Simulation summary

Crystal; Space group; System; Method; Result; measured
triclinic MgZnAl₄O₈; P1; tin at the aluminum position (Sn_Al) (site 4 of 4), 1-in-8 replacement; DFT (PBE); "lattice constant a 3.162 Å; lattice constant b 5.479 Å; lattice constant c 8.693 Å; mean distance from the doped site to its 6 nearest neighbours 2.231 Å; change in volume per atom 4.717 %"; -
rhombohedral Ge₂Si₂C; R3m; -; DFT (PBEsol); "lattice constant a 3.599 Å; lattice constant c 45.29 Å"; -
Ta3CN2; R32; O substituting for N, 1 in 8; DFT (PBE); "lattice constant a 5.164 Å; lattice constant c 8.694 Å; mean distance from the doped site to its 6 nearest neighbours 2.279 Å; change in volume per atom 0.171 %"; -
1T-HfS2; P-3m1; In substituting for Hf, 1 in 9; PBE+D3(BJ); "lattice constant a 3.626 Å; lattice constant c 5.679 Å; mean distance from the doped site to its 6 nearest neighbours 2.629 Å; change in volume per atom -0.498 %"; -
rhombohedral Ta₃MoS₆; R3; tungsten at the tantalum position (W_Ta) (site 1 of 3), with 8.33% tungsten; DFT (PBEsol); "lattice constant a 5.672 Å; lattice constant c 18.37 Å; mean distance from the doped site to its 6 nearest neighbours 2.438 Å; change in volume per atom -0.513 %"; -
tetragonal ThGeSe; I4/mmm; -; DFT (r2SCAN); "lattice constant a 4.062 Å; lattice constant c 17.63 Å"; -
GeSc₂Te₄; -; indium at the germanium position (In_Ge) in a sheet, 1-in-4 replacement; DFT (PBEsol); "lattice constant a 4.113 Å; height between the outermost atoms 10.39 Å; mean distance from the doped site to its 6 nearest neighbours 3.035 Å; change in area per atom 0.210 %"; -
monoclinic CdZnSSe; Cm; -; DFT (PBE); "lattice constant a 15.27 Å; lattice constant b 4.102 Å; lattice constant c 9.845 Å"; -
D022 vanadium trialuminide; -; -; DFT (PBE); "lattice constant a 3.772 Å; lattice constant c 8.320 Å; density 3.699 g/cm³; mean distance to the nearest neighbour 2.668 Å; shortest distance between two atoms 2.668 Å"; a = 3.777, c = 8.324 Å (powder X-ray diffraction)
Lu; P63/mmc; -; DFT (r2SCAN); "lattice constant a 3.512 Å; lattice constant c 5.463 Å; density 9.959 g/cm³; mean distance to the nearest neighbour 3.402 Å; shortest distance between two atoms 3.402 Å"; a = 3.5, c = 5.55 Å (cph), density = 9.835 g/cm³ (hcp, 298 K)
AlBN2; P-4m2; Si substituting for Al, 1 in 8; DFT (r2SCAN); "lattice constant a 2.807 Å; lattice constant c 4.071 Å; mean distance from the doped site to its 4 nearest neighbours 1.742 Å; change in volume per atom -0.570 %"; -
monoclinic Sc₃InGa₂N₆; Cm; -; DFT (PBEsol); "lattice constant a 16.12 Å; lattice constant b 3.149 Å; lattice constant c 5.419 Å"; -
monoclinic ordered Hf₀.₅Zr₀.₅O₂; Pc; -; DFT (PBEsol); "lattice constant a 5.048 Å; lattice constant b 5.026 Å; lattice constant c 5.231 Å"; -
trigonal TiSnSe₄; P-3m1; antimony at the selenium position (Sb_Se) (next to 3 Ti), 1-in-16 replacement; PBE+D3(BJ); "lattice constant a 3.709 Å; lattice constant c 11.64 Å; mean distance from the doped site to its 3 nearest neighbours 2.866 Å; change in volume per atom -0.335 %"; -
trigonal ordered Sn₀.₂₅Si₀.₇₅C; P3m1; antimony at the silicon position (Sb_Si) (site 2 of 3), 1-in-12 replacement; DFT (PBEsol); "lattice constant a 3.237 Å; lattice constant c 10.58 Å; mean distance from the doped site to its 4 nearest neighbours 2.116 Å; change in volume per atom 2.869 %"; -
cubic boron monoarsenide; -; -; DFT (PBE); "lattice constant a 4.813 Å; density 5.107 g/cm³; mean distance to the nearest neighbour 2.084 Å; shortest distance between two atoms 2.084 Å"; a = 4.777 Å, density = 5.22 g/cm³